Q: What does PBE+D3(BJ) give for Hf2ZrTiS8 (P2/m, no. 10) ([010], [001] shear strain component = +1.12%) (remark: doubtful)?
A: The effective mass of electrons is 0.59 m_e.

Task: estimate the mBJ result for SnZnO2 (P4mm) (at 2 GPa).
Answer: effective mass of electrons 0.52 m_e

Task: estimate the PW91 result for ZnSiO3 (C2/m, no. 12) (uniaxial [010] strain of -1.5%).
Answer: effective mass of electrons 0.32 m_e

Q: What does r2SCAN give for CsLiSnN2 (P-4m2, no. 115) (biaxial ε∥ = +1%, (001) plane)?
A: The effective mass of electrons is 0.24 m_e.

Q: What does PBE give for SrTiO3 (P4mm) (+1.6% biaxial strain in the (001) plane)?
A: The effective mass of electrons is 0.58 m_e.
In the lab, SrTiO3 (Pm-3m) shows an electron mass of 1.5 mₑ (a cyclotron mass, at a low temperature, by quantum oscillations, on electron-doped single crystals).

Task: estimate the PBE result for cubic AlP.
Answer: effective mass of electrons 0.33 m_e

Q: What does revTPSS give for La3Y3TaNbSe14 (P1, no. 1) (remark: doubtful)?
A: The effective mass of electrons is 1.28 m_e.

Q: What does PBE give for Cd2SnGeO6 (R3, no. 146)?
A: The effective mass of electrons is 0.14 m_e.

Q: What does GLLB-SC give for MgV2O6 (C2/m) (at 10 GPa) (remark: doubtful)?
A: The effective mass of electrons is 2.40 m_e.

Q: What does r2SCAN give for Ba2GaVO6 (Pmm2, no. 25) (remark: doubtful)?
A: The effective mass of electrons is 1.09 m_e.

Task: estimate the PBE+D3 result for ordered ZnS0.5Se0.5 (R3m, no. 160) (P = 2 GPa).
Answer: effective mass of electrons 0.15 m_e

Q: What does rVV10 give for WMoTeSe3 (P1, no. 1) (uniaxial [001] strain of +1%) (remark: doubtful: it relaxed to a cell whose proportions differ from the given one's by over 8%)?
A: The effective mass of electrons is 0.62 m_e.

Q: What does LAK give for ordered Sn0.2Si0.8C (R3m, no. 160)?
A: The effective mass of electrons is 0.40 m_e.

Task: estimate the PBEsol result for Sr2PbZrO6 (Fm-3m) (at 2.5 GPa).
Answer: effective mass of electrons 0.38 m_e

Q: What does AM05 give for In5AlAs6 (P-4m2, no. 115) (P = 6 GPa)?
A: The effective mass of electrons is 0.04 m_e.

Q: What does PBE give for GaAl6P7 (R3m, no. 160)?
A: The effective mass of electrons is 0.35 m_e.

Task: estimate the PBEsol result for In2GeSiO7 (Cm, no. 8).
Answer: effective mass of electrons 0.29 m_e

Q: What does PBE give for Ge2HfTiO6 (I4mm, no. 107) (P = 6 GPa)?
A: The effective mass of electrons is 0.42 m_e.

Task: estimate the PBE result for ordered In0.2Ga0.8P (R3m, no. 160).
Answer: effective mass of electrons 0.09 m_e

Q: What does PBE give for PbBi2SnO6 (R32) (at 6 GPa) (remark: doubtful)?
A: The effective mass of electrons is 1.33 m_e.

Task: estimate the rSCAN result for Sn3SiO8 (Immm).
Answer: effective mass of electrons 0.24 m_e

Task: estimate the PBE+D2 result for YAlN2 (P4/mmm, no. 123).
Answer: effective mass of electrons 0.07 m_e

Q: What does r2SCAN give for TaVO5 (P2/m, no. 10) (remark: doubtful)?
A: The effective mass of electrons is 0.72 m_e.

Q: What does r2SCAN give for HfSiO4 (R-3m, no. 166)?
A: The effective mass of electrons is 0.65 m_e.